In the lab, CaSi2B2O8 (Pnma) shows a volume of 10.45 Å³/atom (298 K, diffraction). With r2SCAN meta-GGA, we obtain for CaSi2B2O8 [No. 2] a volume of 8.3 Å³/atom.